Simulation summary

| compound | symmetry | system | observed | functional | remark | E_vac − E_VBM [eV] |
|---|---|---|---|---|---|---|
| wurtzite AlP | P63mc | (10-10) surface, 10.0 Å film | - | HSE | - | 6.19 |
| zinc-blende MgSe | F-43m | (110) surface, 12.6 Å film | - | HSE06@PBE | - | 6.93 |
| B1 scandium nitride | - | (001)-oriented surface, slab thickness = 4.5 Å | - | GGA-PBE | - | 3.35 |
| InBPSb | P3m1 | (112̄0)-oriented surface, slab thickness = 7.8 Å | - | WC | - | 4.68 |
| orthorhombic germanium monosulfide | Pnma | 2D sheet, layer count 2 | GeS (orthorhombic (GeS-type, Pnma)): ionisation energy 5.7 eV (photoemission) | HSE06@PBE | - | 5.29 |
| Rb2S | - | (111) film, about 9 Å thick, with K for the outermost Rb | - | WC | - | 2.89 |
| Te₅Se | C2 | (100)-oriented surface, slab thickness = 5.8 Å | - | DFT-LDA | - | 5.71 |
| Ga8Te3SeS4 | - | sheet | - | HSE06@PBE | doubtful | 5.40 |